Formula & Space group & System & Method & Remark & Result & lab value \\
\hline
trigonal Ca2AuZn6 & P-3m1, #164 & - & DFT-HSE06 & - & volume per atom 19.2 Å3/atom & - \\
tetragonal MnCo2Pt & P4/mmm, #123 & - & DFT-PBEsol & - & theoretical VBM–CBM gap 0.00 eV & - \\
tetragonal BaZnGa2Mg & I-4m2, #119 & - & DFT-r2SCAN & - & density of states within about 0.2 eV of the Fermi energy 0.410 states/eV per atom; orientationally averaged unscreened plasma frequency 4.860 eV; intraband plasma energy for polarisation parallel to the basal plane 4.536 eV; Drude plasma energy ħω_p along the c axis 5.450 eV; direction-averaged resistivity scaling figure of merit (ρ_0λ) 16.03 10⁻¹⁶ Ω m²; (ρλ)_ab 17.33 10⁻¹⁶ Ω m² & - \\
Ta4Nb4CoRu & Cmmm & - & vdW-DF-C09 & - & net spin moment 0.03 μB per atom & - \\
hexagonal ScCu5 & P6/mmm, #191 & - & DFT-PBEsol & without LO-TO splitting & highest phonon wavenumber at q = 0 (without LO–TO splitting) 329 cm-1 & - \\
rhombohedral Ir4NiSi2 & R-3m, #166 & under biaxial strain of +4.5% in the (0001) plane, other dimensions fixed & DFT-r2SCAN & without LO-TO splitting & highest phonon wavenumber at q = 0 (without LO–TO splitting) 350 cm-1 & - \\
monoclinic GeSSe & P21/m, #11 & - & rVV10 & - & formation energy -0.18 eV per atom & - \\
orthorhombic Ta2NbCN2 & Ama2, #40 & in the Ta2VCN2 lattice & HISS+SOC & - & theoretical VBM–CBM gap 0.00 eV & - \\
cubic MgK2ZnF6 & Fm-3m, #225 & - & SevenNet-l3i5 (machine-learned potential) & - & longitudinal sound speed in the polycrystalline material 5.918 km s⁻¹; transverse elastic wave velocity in the polycrystal 3.304 km s⁻¹; elastic Debye temperature θ_D 457.7 K & - \\
hexagonal NbTiCN & P-6m2, #187 & - & optB88-vdW & - & volume per atom 11.0 Å3/atom & - \\
monoclinic Zn2MoO5 & C2, #5 & 6 GPa & DD-PBE0 & - & theoretical VBM–CBM gap 3.52 eV & - \\
CaF2 & Fm-3m & +0.75% uniaxial strain along [110] & CAM-B3LYP & - & theoretical min. direct gap 12.86 eV & unstrained CaF2 (Fm-3m): smallest direct gap = 12.1 eV (far-UV reflectance) \\